DFT results

BaSrTlTaO6 in F-43m
functional: r2SCAN+D3(BJ)-ATM
V/N: 14.6 Å3/atom

tetragonal Ge1 Pb1 Te4 in I422, No. 97
functional: PET-MAD-S 1.6 (machine-learned potential)
V/N: 31.2 Å3/atom

BeCd3Te4 in P3m1
functional: r²SCAN
V/N: 32.1 Å3/atom

Mg2Zn3STe4 in R3m, +1% biaxial strain in the (11-20) plane
functional: PBEsol
V/N: 28.1 Å3/atom

Cs3AgBr2 in I4/mmm
functional: MS0
V/N: 51.5 Å3/atom

LiNbO3-type zinc metatitanate, uniaxial strain ε = +0.8% along [1$\bar{1}$00]
functional: PBEsol
V/N: 10.2 Å3/atom

tetragonal Br1 P1 Zn2 in P$\bar{4}$m2, No. 115
functional: PBEsol
V/N: 22.8 Å3/atom

orthorhombic sulfur(IV) oxide in Aea2, No. 41, at 1 gigapascals
functional: HSE06+D3
V/N: 17.1 Å3/atom
experiment: SO2 (Aea2) at ambient pressure: volume 18.45 Å³/atom (143 K, diffraction)

orthorhombic iridium diboride in Pmmn, No. 59
functional: r²SCAN
V/N: 9.5 Å3/atom

TiP-type zirconium monoarsenide in P6$_3$/mmc, No. 194, at 5 gigapascals
functional: r²SCAN
V/N: 19.7 Å3/atom
experiment: ZrAs (P63/mmc) at ambient pressure: volume 20.16 Å³/atom (diffraction)

orthorhombic Ba5 P4 in Cmce, No. 64
functional: r²SCAN
V/N: 32.9 Å3/atom
experiment: Ba5 P4 (Pnma): volume 32.10 Å³/atom (diffraction)

orthorhombic Ag1 Ni2 Pd1 Sn2 in Cmmm, No. 65, +1.6% biaxial strain parallel to (100)
functional: HSE06
V/N: 18.1 Å3/atom

orthorhombic Al3 Nb2 Pt1 in Cmmm, No. 65, -1% biaxial strain parallel to (001)
functional: HSE06
V/N: 15.6 Å3/atom

tetragonal C1 Ni2 in I4/mcm, No. 140
functional: PET-OMat-S (machine-learned potential)
V/N: 8.7 Å3/atom

ScRuGa5 in P4/mmm
functional: WC
V/N: 16.7 Å3/atom

orthorhombic ordered InAs$_{0.4}$Sb$_{0.6}$ in Imm2, No. 44, -4.5% biaxial strain parallel to (001)
functional: r2SCAN+D4
V/N: 30.6 Å3/atom

rhombohedral Hf3 S2 Se1 Te3 in R3, No. 146
functional: r2SCAN+rVV10
V/N: 27.1 Å3/atom

tetragonal Ag1 Ga1 Zr2 in P4/mmm, No. 123
functional: PBEsol
V/N: 18.5 Å3/atom

HfNiC in P-62m
functional: MS1
V/N: 11.0 Å3/atom

hexagonal Pt1 Sb2 Zr6 in P$\bar{6}$2m, No. 189
functional: r²SCAN
V/N: 22.0 Å3/atom

Ba2RhTaO6 in Fm-3m
functional: PBEsol
V/N: 13.0 Å3/atom

monoclinic Ba6 Co1 Ge3 Ni2 in Cm, No. 8
functional: HSE06
remark: doubtful
V/N: 37.7 Å3/atom

Mo2ReSSe5 in Cm, -1.6% biaxial strain in the (001) plane
functional: r2SCAN+D3(BJ)
V/N: 19.4 Å3/atom

rhombohedral ordered Ge$_{0.3}$Si$_{0.7}$ in R3m, No. 160, -0.75% biaxial strain parallel to (0001)
functional: r²SCAN
V/N: 20.6 Å3/atom